{"formula": "MoW2O9", "sg": "Cmmm, #65", "xc": "GGA-PBE", "average volume per atom [Å³ per atom]": 15.3}
{"formula": "Li7NaO4", "sg": "Cm, #8", "xc": "GGA-PBEsol", "average volume per atom [Å³ per atom]": 8.9}
{"formula": "Hg3Ta", "sg": "Pm-3m, #221", "xc": "r²SCAN", "average volume per atom [Å³ per atom]": 20.0}
{"formula": "2H delafossite copper indium oxide", "case": "-1% biaxial strain in the (0001) plane", "measured": "unstrained CuInO2 (R-3m): volume 13.60 Å³/atom (diffraction)", "xc": "PBE+D3", "average volume per atom [Å³ per atom]": 13.9}
{"formula": "ZrHf3Se8", "sg": "C2/m, #12", "case": "-2.4% biaxial strain in the (100) plane", "xc": "PET-OMat-S+D3(BJ) (machine-learned potential)", "average volume per atom [Å³ per atom]": 23.4}
{"formula": "YSc4N5", "sg": "I4/m", "case": "-2% biaxial strain in the (110) plane", "xc": "r²SCAN", "average volume per atom [Å³ per atom]": 11.7}
{"formula": "Ge3Si13", "sg": "Pm, #6", "case": "+0.75% biaxial strain in the (001) plane", "xc": "GGA-PBE", "average volume per atom [Å³ per atom]": 21.3}
{"formula": "cobalt", "sg": "Fm-3m, #225", "measured": "volume 11.13 Å³/atom (291 K, diffraction)", "xc": "GGA-PBE", "average volume per atom [Å³ per atom]": 10.9}